DFT results

A nickel atom occupying a copper lattice site in chalcopyrite CuAlTe₂ (on 1 of 8 sublattice sites) was studied in DFT-r2SCAN (remark: doubtful: the run may have ended in a false, metastable or unconverged electronic or spin state), where its calculated widest gap near the Fermi level equals 1.213 eV and its calculated gap between filled and empty levels equals 0.000 eV. Experimentally, undoped CuAlTe2 (I-42d) has a band gap of 2.06 eV. Within DFT-HSE06, a boron atom occupying an aluminum lattice site in chalcopyrite CuAlS₂ (12.5% B substitution) is found to have a calculated widest gap near the Fermi level of 3.220 eV and a calculated gap between filled and empty levels of 3.220 eV. As measured, undoped CuAlS2 (chalcopyrite, I-42d) has a band gap of 3.49 eV (direct). Within CAM-B3LYP, Ba4NiSbO8 (space group P2/m) (remark: doubtful) is found to have a calculated widest gap near the Fermi level of 4.497 eV. orthorhombic ZrTi₂GeO₈ (space group Cmm2) was studied in DFT-HSE06, where its calculated widest gap near the Fermi level equals 3.266 eV and its calculated gap between filled and empty levels equals 3.266 eV. O substituting for S (site 2 of 3) in Sr2SiS4 (space group P21/m) (1 in 16) was studied in r2SCAN0, where its calculated widest gap near the Fermi level equals 5.101 eV and its calculated gap between filled and empty levels equals 5.101 eV. When Sr2SiS4 (P21/m) is measured, the optical gap is 4.35 eV (roughly, the onset of absorption, at an unstated temperature, by diffuse reflectance, on a powder). A neutral Na-on-Pd antisite in a sheet of Na2PdCl6 (36-atom cell) was studied in DFT-PBEsol, where its calculated widest gap near the Fermi level equals 1.439 eV and its calculated gap between filled and empty levels equals 0.000 eV. Within DFT-r2SCAN, a rhenium atom occupying a vanadium lattice site in zircon ScVO₄ (on 1 of 8 sublattice sites) is found to have a calculated widest gap near the Fermi level of 2.444 eV and a calculated gap between filled and empty levels of 0.476 eV. In the lab, undoped ScVO4 (I41/amd) shows an optical gap of 3.49 eV (77 K, lowest band of the luminescence excitation spectrum). rhombohedral Mg₂YBiO₆ (space group R3) was studied in DFT-r2SCAN, where its calculated widest gap near the Fermi level equals 3.567 eV and its calculated gap between filled and empty levels equals 2.368 eV. A neutral sulfur vacancy in trigonal Pb₆S₂Se₃Te (space group P3̄m1) (36-atom simulation cell) was studied in AK13, where its calculated widest gap near the Fermi level equals 0.814 eV and its calculated gap between filled and empty levels equals 0.814 eV. A germanium atom occupying a nitrogen lattice site in cubic SiC₂N₄ (space group Pn3̄m) (on 1 of 16 sublattice sites) was studied in DFT-HSE06 (remark: doubtful), where its calculated widest gap near the Fermi level equals 1.299 eV. trigonal ScGa₂Al₃N₆ (space group P3m1) was studied in DFT-HSE06, where its calculated widest gap near the Fermi level equals 4.023 eV and its calculated gap between filled and empty levels equals 4.023 eV. An antimony atom occupying an indium lattice site (site 1 of 2) in bixbyite In₂O₃ (on 1 of 16 sublattice sites) was studied in DFT-HSE06, where its calculated widest gap near the Fermi level equals 1.557 eV and its calculated gap between filled and empty levels equals 1.340 eV. Experimentally, undoped In2O3 (cubic, Ia-3) has a band gap of 2.8 eV (direct). Within DFT-HSE06, Si substituting for N (site 3 of 4) in Ga3N2P (space group Cm) (1 in 12) is found to have a calculated widest gap near the Fermi level of 0.323 eV, a calculated gap between filled and empty levels of 0.323 eV, a net spin moment of the cell of 1 μB and a largest spin moment on one atom of 0.221 μB. Within DFT-r2SCAN, a sulfur atom occupying an oxygen lattice site (2-fold site) in NaInGe₂O₆ pyroxene (on 1 of 24 sublattice sites) is found to have a calculated widest gap near the Fermi level of 2.679 eV and a calculated gap between filled and empty levels of 2.679 eV. A platinum atom occupying a calcium lattice site in K2NiF4-type Ca₂SiO₄ (on 1 of 10 sublattice sites) was studied in DFT-PBEsol, where its calculated widest gap near the Fermi level equals 1.480 eV and its calculated gap between filled and empty levels equals 0.340 eV. Within DFT-HSE06, BaMg2Sb2 (space group C2/c) is found to have a calculated widest gap near the Fermi level of 1.730 eV and a calculated gap between filled and empty levels of 1.730 eV. Within DD-PBE0, a neutral zirconium vacancy in tetragonal ordered Hf₀.₅Zr₀.₅O₂ (space group I4₁/amd) (24-atom simulation cell) is found to have a calculated widest gap near the Fermi level of 3.275 eV, a calculated gap between filled and empty levels of 0.000 eV, a net spin moment of the cell of 4 μB and a largest spin moment on one atom of 0.457 μB. A gallium atom occupying a germanium lattice site in spinel Mg₂GeO₄ (on 1 of 8 sublattice sites) was studied in DFT-r2SCAN, where its calculated widest gap near the Fermi level equals 4.089 eV and its calculated gap between filled and empty levels equals 0.000 eV. As measured, Mg2GeO4 (spinel, Fd-3m) has an optical gap of 5.1 eV (film, spectroscopic ellipsometry). A magnesium atom occupying an aluminum lattice site in monoclinic Li₅AlS₄ (space group P2₁/m) (on 1 of 4 sublattice sites) was studied in WC, where its calculated widest gap near the Fermi level equals 3.587 eV and its calculated gap between filled and empty levels equals 0.000 eV. A neutral potassium vacancy in monoclinic KAlS₂ (space group C2/c) (32-atom simulation cell) was studied in DFT-r2SCAN, where its calculated widest gap near the Fermi level equals 4.173 eV and its calculated gap between filled and empty levels equals 0.000 eV. Within HSE06+D3(BJ), 2H-MoS₂ is found to have a calculated widest gap near the Fermi level of 1.226 eV and a calculated gap between filled and empty levels of 1.226 eV. Within DFT-HSE06, a phosphorus atom occupying a sulfur lattice site (next to 3 Ba, 1 Ca and 2 Sr) in monoclinic ordered Ba₀.₅Sr₀.₂₅Ca₀.₂₅S (space group P2/m) (on 1 of 16 sublattice sites) (remark: doubtful) is found to have a calculated widest gap near the Fermi level of 1.221 eV. Al substituting for Ga (next to 3 As and 1 P) in In5Ga3PAs7 (space group Pmm2) (1 in 6) was studied in r2SCAN50, where its calculated widest gap near the Fermi level equals 2.852 eV and its calculated gap between filled and empty levels equals 2.852 eV. Within DFT-HSE06, a chlorine atom occupying a bromine lattice site (2-fold site) in monoclinic Ag₂PbBr₄ (space group C2/m) (on 1 of 16 sublattice sites) is found to have a calculated widest gap near the Fermi level of 3.472 eV and a calculated gap between filled and empty levels of 3.472 eV.